According to r²SCAN, Li4Sc2O5 (Cmmm) has an E_f of -2.88 eV atom⁻¹.
At the HSE06+D3 level, P2Te3 (P21/c) shows an E_f of 0.14 eV atom⁻¹.
At the r²SCAN level, Ca7Pd2Au2 (#44) shows an E_f of -0.62 eV atom⁻¹.
According to rev-vdW-DF2, BiSbTe3 (R3m) has an E_f of -0.17 eV atom⁻¹.
At the r2SCANh level, SrMg3SnN4 (Cm) shows an E_f of -0.73 eV atom⁻¹.
At the r²SCAN level, HfZr2N (#36) shows an E_f of -1.03 eV atom⁻¹.
According to r²SCAN, Hf2RuAl3 (#194) has an E_f of -0.65 eV atom⁻¹.
According to r2SCAN+D4, ordered SbTe0.5S2.5 (#63) has an E_f of -0.08 eV atom⁻¹.
According to r²SCAN, ScIn2 (#65) has an E_f of -0.47 eV atom⁻¹.
At the r²SCAN level, PuSb (#123) shows an E_f of -0.93 eV atom⁻¹. In the lab, PuSb (Fm-3m) shows a formation enthalpy of -150 kJ/mol (298 K).
At the r²SCAN level, SmPdGa3 (I-4m2) shows an E_f of -0.75 eV atom⁻¹.
At the r²SCAN level, Rb3AuGe4 (#59) shows an E_f of -0.32 eV atom⁻¹.
At the r2SCAN+rVV10 level, RbTl2Sn2 (I4/mmm) shows an E_f of -0.16 eV atom⁻¹.
At the PBE0 level, Ba2Ga6O11 (#58) shows an E_f of -2.25 eV atom⁻¹.
According to r²SCAN, RbPrO2 (R-3m) has an E_f of -2.74 eV atom⁻¹.
According to r²SCAN, Co2AlO4 (#74) has an E_f of -2.04 eV atom⁻¹.
According to r2SCANh, NaErMo2O8 (#82) has an E_f of -2.62 eV atom⁻¹.
At the r2SCAN+U level, LaCu3Cr4O12 (Im-3) shows an E_f of -1.97 eV atom⁻¹.
At the HSE06 level, BiSb3O9 (P21/m) shows an E_f of -1.29 eV atom⁻¹.
According to r²SCAN, CuHgTeI (Pmma) has an E_f of -0.22 eV atom⁻¹.
According to r²SCAN, Sc2AsTe (#166) has an E_f of -1.51 eV atom⁻¹.
According to r2SCAN+D4, PtTe2 (P-3m1) has an E_f of -0.43 eV atom⁻¹. In experiments on it, the formation enthalpy is -81 kJ/mol (powder, 298.15 K, calorimetry).
According to optB86b-vdW, InS (P63/mmc) has an E_f of -0.55 eV atom⁻¹. Measurements on InS (Pnnm) find a formation enthalpy of -138.1 kJ/mol (298.15 K).
At the r2SCAN+rVV10 level, MgBeSn2Sb4 (#82) shows an E_f of -0.09 eV atom⁻¹.